Task: estimate the PBE result for LaAuAl₃ (I4mm, #107).
Answer: density 6.576 g/cm3, mean nearest-neighbour distance 2.688 Å, unit cell dimension a 4.380 Å, lattice parameter c 10.97 Å and average of the 5 shortest interatomic distances from the Au site 2.563 Å
Experiment gives it a = 4.366 Å (295 K).

Task: estimate the PBEsol result for Cd₅Ga₃ (R3̄m, #166).
Answer: density 8.071 g/cm3, mean nearest-neighbour distance 2.943 Å, unit cell dimension a 6.288 Å and average of the 12 shortest interatomic distances from the Cd site 3.044 Å

Task: estimate the PBEsol result for InBAl₄N₆ (P3m1, #156).
Answer: density 4.179 g/cm3, mean nearest-neighbour distance 1.829 Å, unit cell dimension a 3.101 Å, lattice parameter c 15.16 Å and average of the 4 shortest interatomic distances from the B site 1.772 Å

Q: What does PBE+D3(BJ) give for ReSSe (P6̄m2, #187)?
A: The density is 9.212 g/cm3, the mean nearest-neighbour distance is 2.468 Å, the unit cell dimension a is 3.163 Å, the lattice parameter c is 12.37 Å and the average of the 6 shortest interatomic distances from the Re site is 2.468 Å.